First-principles data

Li2 O6 Sb1 V1 (R-3), lattice fixed to that of Li2SbNbO6 by HSE06 -> calculated band gap 2.6 eV
yttrium orthoniobate (YNbO4) (P21/c) by HSE06@PBE -> calculated band gap 4.1 eV; vs lab value: YNbO4 (C2/c): optical gap = 4.3 eV (luminescence excitation spectrum)
CdHgSSe (R3m), -4.5% biaxial strain in the (0001) plane by HSE06 -> calculated band gap 0.7 eV
Ga1 Sb1 Ti6 (P-6m2), P = 7.5 GPa by PBE -> calculated band gap 0.0 eV
Al1 Ga3 O6 (Cm) by LDA -> calculated band gap 2.3 eV; vs lab value: Al0.5Ga1.5O3 (alloy, monoclinic beta, C2/m): band gap = 5.15 eV (film, XPS energy loss onset)
Pb2TiHfO6 (P4/mmm) by PBE -> calculated band gap 1.7 eV
InLi3Se2 (Cmme) by PBEsol -> calculated band gap 0.0 eV
Ca1 H2 In1 N1 (P-6m2), P = 3 GPa by rev-vdW-DF2 -> calculated band gap 0.5 eV